Computed values

* AlScY₂O₆(112̄0) slab (R3̄), 5.5 Å thick: PBEsol E_surf 1.14 J/m^2
* ScNbO4 (Pc): SevenNet-l3i5 (machine-learned potential) mean atomic volume 11.5 Å^3/atom
* ordered W₀.₆Mo₀.₄ (I4/mmm): PET-OMat-S (machine-learned potential) enthalpy of formation 0.00 eV per atom
* body-centered cubic Ta, Ti at a substitutional site (Ti_Ta), 1/32 substitution: PBE density of states within about 0.4 eV of the Fermi energy 1.347 states/eV per atom
* ordered In₀.₇₅Ga₀.₂₅N (P3m1), neutral N vacancy (V_N) (site 4 of 4), pure-element reservoirs, 32-atom supercell: PBEsol energy of formation 1.49 eV
* ordered Ga₀.₈Al₀.₂P(100) slab (I4̄m2), 7.8 Å thick: LDA electron affinity (EA) 4.42 eV
* Fe₂LaSi₂ (I4/mmm): PET-OMat-S (machine-learned potential) mean atomic volume 16.3 Å^3/atom
* NiCu5, (010) film, about 11 Å thick, with Fe for the outermost Cu: PBEsol mean nearest-neighbour distance 2.473 Å, thickness d from the bottommost to the topmost atom 8.853 Å, substituent–host NN distance in the slab 2.444 Å
* TiMoC (P3m1): PBE (remark: without LO-TO splitting) highest Γ-point phonon frequency 650 cm⁻¹
* SnHfZn₂O₆(010) slab (P2₁/c), 8.0 Å thick: LDA (remark: doubtful: it includes the strain energy of another functional's geometry) E_surf 1.64 J/m^2
* zincblende GaN (F4̄3m): revPBE mean atomic volume 12.3 Å^3/atom; vs lab value: GaN (P63mc): volume = 11.52 Å³/atom (diffraction)
* alpha-ZrSi (Pnma), W replacing Zr (W_Zr), with 25% tungsten: PBEsol density of states within about 0.4 eV of the Fermi energy 0.510 states/eV per atom
* AlCuAg₂ (I4̄m2): PBEsol mean atomic volume 14.9 Å^3/atom
* SnSi3 (Pmma), (100) surface, 5.9 Å film, hydrogen-capped: RPBE electron affinity (EA) 3.41 eV
* TaNb₂TiC₄ (P2/m), neutral Ta vacancy (V_Ta), pure-element reservoirs, 32-atom supercell: MACE-MPA-0 (machine-learned potential) energy of formation 5.49 eV
* MnNiTe2 (R-3m), (11-20) surface, 3.8 Å film: AM05 (remark: doubtful) total magnetic moment per atom 0.75 μB per atom
* Zr₃CN₂ (P3̄m1), neutral Zr vacancy (V_Zr) (next to 3 C and 3 N), pure-element reservoirs, 24-atom supercell: PET-OMat-S (machine-learned potential) energy of formation 5.06 eV
* B1 TiC, neutral Ti vacancy (V_Ti), 32 atoms/cell: r2SCAN average outward relaxation of the first-neighbor shell around the defect 0.066 Å, maximum change in position of a host atom 0.066 Å
* FeSb(112̄0) slab (P6₃/mmc), 6.0 Å thick: PBE mean nearest-neighbour distance 2.555 Å, geometric slab thickness excluding atomic radii 4.058 Å, closest atom–atom distance 2.504 Å
* Mo₂TaSbN₂(110) slab (P4mm), 8.7 Å thick: PBEsol E_surf 1.29 J/m^2
* 3R-TaS₂, 2D form, 1L nanosheet: r2SCAN+D3(BJ) E_vac − EF 6.05 eV; vs lab value: TaS2 (P63/mmc): work function = 5.6 eV
* α-Pt₂Si: PET-OMat-S (machine-learned potential) enthalpy of formation -0.71 eV per atom; vs lab value: formation enthalpy = -213.4 kJ/mol, or -0.73719 eV/atom
* ordered MgSn₀.₂₅Ge₀.₂₅Si₀.₅N₂ (P1), neutral Si vacancy (V_Si) (site 1 of 2), pure-element reservoirs, 32-atom supercell: PBEsol energy of formation 11.60 eV
* Bh PtCo (P6̄m2): PBEsol mean atomic volume 13.1 Å^3/atom; vs lab value: PtCo (P4/mmm): volume = 13.34 Å³/atom (diffraction)